How well do first-principles methods describe ZnSc2Se4 (Fd-3m)?

Band gap: calculated: r2SCAN+rVV10 0.48 eV; GW (G₀W₀@r2SCAN) 1.54 eV; evGW0 1.72 eV; HSE06+D3 0.93 eV; PBEsol 0.00 eV; SCAN 0.45 eV; mBJ 1.07 eV; HSE06 1.01 eV; HSE06 with spin-orbit coupling 0.77 eV; LDA 0.00 eV; DD-RSH-CAM with spin-orbit coupling 1.16 eV; TASK 1.07 eV; G0W0 with spin-orbit coupling 1.40 eV; r2SCAN 0.52 eV | experiment: 1.35 eV (powder, diffuse reflectance); 1.33 eV (powder, band-to-band photoluminescence peak)
Lattice constant a: calculated: r2SCAN 11.01 Å; PBE 11.07 Å; PBEsol 10.9 Å | experiment: 10.942 Å (powder XRD)